DFT results

rhombohedral Li2RbSb [R-3m, No. 166] by AM05 -> volume 30.1 Å³/atom
SbGa3P3As [R3m] by OFR2 -> volume 22.7 Å³/atom
Ga4Bi2AsSb [P3m1] by r2SCAN -> lowest optical phonon at the zone centre (negative if imaginary) 27.43 cm⁻¹
orthorhombic GeHfO4 [Cmmm, No. 65], under 20 GPa pressure by PBEsol -> volume 10.2 Å³/atom; vs experimental value: GeHfO4 (I41/a) at ambient pressure: volume 10.34 Å³/atom (diffraction)